According to DFT-PBE, HfSnO4 (Cmmm) (+1% biaxial strain in the (001) plane) (remark: without LO-TO splitting) has a top zone-centre optical mode of 721 1/cm.
At the MACE-MPA-0 (machine-learned potential) level, rutile SnO2 (P42/mnm) (+0.8% biaxial strain in the (001) plane) (remark: without LO-TO splitting) shows a top zone-centre optical mode of 693 1/cm. As measured, unstrained SnO2 (rutile, P42/mnm) has a highest zone-centre phonon of 777 cm⁻¹ (single crystal, B2g mode).
According to rigid-ion Morse (force field), Ba2CaTi3O9 (P4/mmm) (remark: without LO-TO splitting) has a top zone-centre optical mode of 770 1/cm.
At the PBE+D3(BJ) level, trigonal Se (remark: without LO-TO splitting) shows a top zone-centre optical mode of 203 1/cm. As measured, it has a highest zone-centre phonon of 233 cm⁻¹ (trigonal, vibrational spectroscopy).
At the MACE-MPA-0 (machine-learned potential) level, hexagonal Ta2RuN3 (#189) (remark: without LO-TO splitting) shows a top zone-centre optical mode of 503 1/cm.
According to LAK, B2 RuAl (#221) (remark: without LO-TO splitting) has a top zone-centre optical mode of 315 1/cm.
At the SevenNet-0 (machine-learned potential) level, orthorhombic ordered Hf0.5Ti0.5Si0.5Ge0.5O4 (#44) (remark: without LO-TO splitting) shows a top zone-centre optical mode of 820 1/cm.
According to MACE-MPA-0 (machine-learned potential), hexagonal SrAlGe (#187) (same cell size and shape as BaAlGe) (remark: without LO-TO splitting) has a top zone-centre optical mode of 278 1/cm.
At the DFT (LDA) level, Mn3RhN (Pm-3m) (at 6 GPa) (remark: without LO-TO splitting) shows a top zone-centre optical mode of 645 1/cm.
According to GFN1-xTB (tight binding), hexagonal close-packed Ti (-0.8% equibiaxial strain in (0001)) (remark: without LO-TO splitting) has a top zone-centre optical mode of 305 1/cm.
According to GFN1-xTB (tight binding), tetragonal ordered InAs0.5P0.5 (#115) (+2% strain along the [001] axis, no transverse cell relaxation) (remark: without LO-TO splitting) has a top zone-centre optical mode of 315 1/cm.
At the MACE-MPA-0 (machine-learned potential) level, Ta2AsP (Imm2) (+4.5% uniaxial strain along [010]) (remark: without LO-TO splitting) shows a top zone-centre optical mode of 335 1/cm.